DFT results

[HISS] chalcopyrite-type zinc tin antimonide, +3% strain applied along the [100] axis: theoretical Eg = 0.8 eV; vs expt.: unstrained ZnSnSb2 (chalcopyrite, I-42d): band gap 0.4 eV
[DFT (PBEsol)] Fe1 Na1 P1 (P4/nmm, tetragonal), at 1.5 GPa: cell volume per atom = 15 Å3/atom
[HSE06 hybrid DFT] Cd1 Mg1 S2 (P3m1, trigonal): theoretical Eg = 3.0 eV
[PET-OMat-S (machine-learned potential)] Fe5PtZnNi3 (P4mm): cell volume per atom = 12 Å3/atom
[rev-vdW-DF2] Mo1 S2 Se4 Ta2 (P3m1, trigonal): cell volume per atom = 21 Å3/atom
[r2SCAN meta-GGA] Ga4P3As (R3m): mh* (harmonic average over directions) = 0.211 m_e
[optPBE-vdW] Ge2 S1 Se1 (R3m, rhombohedral): theoretical minimum direct energy gap = 1.396 eV; vs expt.: Ge2 S1 Se1 (alloy, Pnma): smallest direct gap 1.38 eV (polarised absorption and photoreflectance)
[rev-vdW-DF2] Hf1 Se2 Sn2 Te6 Zr1 (Pm, monoclinic): ΔEf = -0.5 eV per atom
[r2SCAN+D3(BJ)] Br2 C18 F10 N2 S2 (P21/c, monoclinic): cell volume per atom = 14 Å3/atom; vs expt.: volume 14.10 Å³/atom (110 K, diffraction)
[DFT-LDA] Al1 As6 B1 Ga4 (P3m1, trigonal): cell volume per atom = 21 Å3/atom
[PET-OMat-S+D3(BJ) (machine-learned potential)] Cl2 H8 Hg1 N4 (C2/m, monoclinic): B0 = 23 GPa
[MACE-MPA-0 (machine-learned potential)] zinc metasilicate (ZnSiO3) (R-3c, rhombohedral): elastic stiffness coefficient c44 = 110.3 GPa, Poisson's ratio from the Hill-averaged bulk and shear moduli = 0.262, longitudinal sound speed in the polycrystalline material = 8.642 km s⁻¹, S-wave velocity of the polycrystalline material = 4.911 km s⁻¹, elastic Debye temperature θD = 790.3 K
[PBE+U] Gd1 Li1 Sn1 (P63mc, hexagonal): total magnetic moment per atom = 1.2 μ_B/atom
[DFT (PBEsol)] Ge3 Sc4 Si1 (Cm, monoclinic), Cm atomic arrangement: cell volume per atom = 18 Å3/atom
[SevenNet-l3i5+D3(BJ) (machine-learned potential)] As2 Bi4 Te3 (P-3m1, trigonal): shear modulus (VRH average) = 19.05 GPa, Young's modulus (Voigt–Reuss–Hill average) = 50.26 GPa, elastic stiffness coefficient c11 = 72.01 GPa, elastic stiffness coefficient c12 = 27.44 GPa, elastic stiffness coefficient c13 = 38.06 GPa, elastic stiffness coefficient c33 = 65.95 GPa
[r2SCAN meta-GGA] Fe3 Mn2 Ni2 (I4mm, tetragonal), (110) biaxial strain, ε = -2% (remark: doubtful): total magnetic moment per atom = 1.3 μ_B/atom
[r2SCAN+rVV10] C12H12N2Te2 (P-1), +3% uniaxial strain along [001]: cell volume per atom = 11 Å3/atom; vs expt.: unstrained C12H12N2Te2 (P-1): volume 11.63 Å³/atom (93 K, diffraction)
[r2SCAN meta-GGA] Cu1 Hf1 Si1 (P63/mmc, hexagonal): cell volume per atom = 15 Å3/atom
[rVV10] BaSbTe2F (C2/m): theoretical minimum direct energy gap = 0.487 eV
[AM05] ZrAuGa (P-6m2) (remark: doubtful: it relaxed to a cell whose proportions differ from the given one's by over 8%): density of states N(E) averaged over approximately EF ± 0.4 eV = 0.520 states/eV per atom
[r2SCAN meta-GGA] Ba2 F6 Fe1 (I4/mmm, tetragonal): largest on-site spin moment = 3.689 Bohr magnetons; vs expt.: ordered moment 3.46 μB (for Fe, 4.2 K)
[PBEsol+D3] C2H7N3S2 (P-1, triclinic), at 2 GPa (remark: doubtful): mh* (harmonic average over directions) = 3.579 m_e
[HSE06+BSE] tantala (Ta2O5) (C2/m, monoclinic): exciton binding energy (lowest direct state) = 0.922 eV, photon energy of the first optically allowed exciton resonance = 3.956 eV, strong-absorption onset (α = 10 μm⁻¹) = 3.819 eV, R(589 nm) = 11.48 %, index of refraction at 589 nm = 2.025; vs expt.: Ta2O5 (phase not stated): refractive index 2.28 (at 400 nm)
[r2SCAN meta-GGA] Co2 Mg1 Sn1 (P4/mmm, tetragonal): cell volume per atom = 14 Å3/atom